Calculated properties

With GGA-PBEsol, we obtain for 2H-AlN (-1% biaxial strain in the (0001) plane) a polycrystalline shear wave velocity of 6.044 km s⁻¹ and a θD from elastic constants of 918.6 K. In experiments on unstrained AlN (P63mc), the transverse speed of sound is 6.396 km/s (single crystal, average of measured single-crystal elastic constants) and the Debye temperature is 1150 K (298 K).
With GGA-PBEsol, we obtain for B3N2As (I-4m2) a polycrystalline shear wave velocity of 6.921 km s⁻¹ and a θD from elastic constants of 1128 K.
Calculations on Nb2AsP3 (Cm) with GGA-PBEsol yield a polycrystalline shear wave velocity of 4.188 km s⁻¹ and a θD from elastic constants of 545.9 K.
Calculations on wurtzite Si0.5Ge0.5 (P63mc) (-2.4% biaxial strain in the (0001) plane) with GGA-PBEsol yield a polycrystalline shear wave velocity of 3.786 km s⁻¹ and a θD from elastic constants of 458.2 K.